Compound, Symmetry, System, Functional, Remark, Result, lab value
tetragonal Nb-Ru compound Nb3Ru, P4/mmm, -, r²SCAN, -, shear modulus 80 GPa; Young's modulus 212 GPa, -
rhombohedral Cs8H3O, R-3m, -, r²SCAN+rVV10, -, volume 49.3 Å³/atom, -
cubic Ba2HfSiO6, Fm-3m, -, QSGW with the vertex, -, band gap by QSGW with the vertex 7.21 eV; least direct gap by QSGW with the vertex 7.21 eV, -
rhombohedral ZnInSbTe, R3m, -, HSE, -, computed band gap 1.02 eV, -
Mg9Mo3O16, P2, -, r²SCAN+U, the magnetic order is undecided, net moment 0.00 μB/atom, -
Fe3NiAl4, P4/mmm, (113) surface, r²SCAN, -, work function 4.40 eV, -
tetragonal Sr2CuGaO3S, P4/nmm, -, HSE, -, computed band gap 2.06 eV, "band gap = 2.43 eV (powder, diffuse reflectance)"
Hf4NbC4N, Imm2, -, r²SCAN, -, shear modulus 204 GPa; Young's modulus 488 GPa, -
tetragonal zinc aluminum telluride (ZnAl2Te4), I-42m, -, a search for surface states (r²SCAN), may differ on a face or cut of like energy, computed part of the gap that surface states fill 0.43 eV; computed reach of filled surface states into the gap 0.34 eV; computed reach of empty surface states into the gap 0.09 eV, -
Ba2Zr7O16, P-31c, -, r²SCAN, -, energy of formation -3.66 eV/atom, -
monoclinic CsSc13In12Hf5Se36, P2/m, -, r²SCAN+rVV10, -, shear modulus 17 GPa; Young's modulus 43 GPa, -
Ti3V2Re4Pd, P4/mmm, (103) surface, r²SCAN, -, surface energy 3.04 J/m2, -